Cu2MgSiS4 (Pmn21) ((100) biaxial strain, ε_∥ = +1.5%, ε_⊥ = 0) was studied in DFT-HSE06, where its calculated smallest direct gap equals 2.964 eV, its energy relative to the unstrained cell equals 4.067 meV/atom and its mean in-plane stress, positive in tension equals 2.376 GPa. In experiments on unstrained Cu2MgSiS4 (Pmn21), the band gap is 3.2 eV (powder, UV/Vis/NIR diffuse reflectance).

MgZrCoIn (F-43m) (on the lattice of MgZrIrIn) was studied in DFT-PBEsol (remark: doubtful), where its elastic constant C11 equals 120.2 GPa, its elastic constant C12 equals 73.69 GPa and its largest spin moment on one atom equals 0.000 μB.